DFT results

Q: What does DSH give for BeGeN2 [I-42d] (+0.8% biaxial strain in the (100) plane)?
A: The computed band gap is 4.93 eV.
Experiment gives unstrained BeGeN2 (Pmc21) a band gap of 4.9 eV (powder, diffuse reflectance).

Q: What does hybrid DFT (HSE06) give for AlAuZr [P-6m2]?
A: The DOS within ~0.2 eV of EF is 0.421 states/eV per atom, the mean Fermi speed is 5.718 10⁵ m/s, the Voigt–Reuss–Hill shear modulus is 73.69 GPa, the Young's modulus E in the Hill approximation is 187.2 GPa, the elastic stiffness constant C11 is 260.5 GPa and the elastic stiffness constant C12 is 97.28 GPa.

Task: estimate the hybrid DFT (HSE06) result for YRa2AsO6 [Fm-3m] (remark: doubtful).
Answer: me* 0.40 m0

Task: estimate the hybrid DFT (HSE06) result for AlGa2BSb4 [P-42m].
Answer: computed band gap 0.56 eV

Task: estimate the DFT (PBEsol) result for Ba2ScO3Cl [P4/nmm].
Answer: static dielectric constant κ 18.0

Task: estimate the DFT (r2SCAN) result for Ga2Ni3W [P4/mmm].
Answer: cell volume per atom 12.3 Å³/atom

Task: estimate the MACE-MPA-0 (machine-learned potential) result for Ga3PdIr2 [P4/mmm].
Answer: frequency of the lowest Γ-point optical mode (negative values denote imaginary frequencies) 40.79 cm-1

Task: estimate the AM05 result for ordered W0.5Mo2.5Nb [I4/mmm].
Answer: DOS within ~0.2 eV of EF 0.479 states/eV per atom

Q: What does vdW-DF-cx give for InCuCl4 [I-4]?
A: The formation energy from the elements is -1.00 eV per atom.

Task: estimate the DFT (PBEsol) result for VTiAs [P4/nmm].
Answer: frequency of the lowest Γ-point optical mode (negative values denote imaginary frequencies) 104.5 cm-1, phonon-limited in-plane resistivity ρab at room temperature 32.55 μΩ-cm, ρph(300 K) along c 129.5 μΩ-cm, electron-phonon mass enhancement parameter λ 0.600 and electron mean free path at room temperature 6.212 nm

Q: What does DFT (PBEsol) give for CuAuAgSbTe4 [P222] (constrained to the AgAuCuVTe4 lattice)?
A: The DOS within ~0.2 eV of EF is 0.714 states/eV per atom.

Task: estimate the r2SCAN0 result for wurtzite indium monophosphide (-3% (10-10) biaxial strain).
Answer: computed direct band gap 2.457 eV
In experiments on InP (P63mc), the band gap is 1.42 eV (nanostructure, 300 K, photoluminescence).